First-principles data

## scandium niobate in Cmcm, no. 63
r²SCAN results
V/N: 14.2 Å3/atom

## Fe2Sr2CaBa3O12 in P-4, no. 81
r²SCAN results
V/N: 14.6 Å3/atom

## antimony sulfide in P21/m, no. 11
r2SCAN+rVV10 results
V/N: 25.2 Å3/atom
experiment: Sb2S3 (Pnma): volume 24.37 Å³/atom (diffraction)

## Pd3PtTe2Se6 in P1, no. 1
rev-vdW-DF2 results
V/N: 21.3 Å3/atom

## PbFeO3 in R-3, no. 148
DFT-LDA results
remark: doubtful
V/N: 13.5 Å3/atom

## Au4Co16Ti3Sc in P-43m, no. 215
GGA-PBEsol results
V/N: 12.4 Å3/atom

## SbS2 in C2/m, no. 12
HSE06+D3 results
V/N: 24.3 Å3/atom

## As2SeSBr2 in Pm, no. 6
HSE06+D3 results
V/N: 26.7 Å3/atom

## Hf3CSb in Cmcm, no. 63
GGA-PBEsol results
V/N: 17.6 Å3/atom

## Ni4Pt5CoFe2 in P1, no. 1
r²SCAN results
V/N: 13.1 Å3/atom

## Zr4I4Br3Cl in P1, no. 1
HSE06+D3(BJ) results
V/N: 27.3 Å3/atom

## MoRh3Al2 in P4/mmm
GGA-PBEsol results
V/N: 13.5 Å3/atom

## Cd2P3I in C2/c, no. 15
HSE results
V/N: 24.2 Å3/atom
experiment: Cd2P3I (Cc): volume 23.74 Å³/atom (diffraction)

## Sr2MgSb2 in Cmc21
GGA-PBEsol results
V/N: 33.0 Å3/atom

## InCeLaGe2 in Cmmm, no. 65
MACE-MPA-0 (machine-learned potential) results
V/N: 25.6 Å3/atom

## nickel in R-3m, no. 166
r²SCAN results
V/N: 10.6 Å3/atom
experiment: Ni (Fm-3m): volume 10.94 Å³/atom (293 K, diffraction)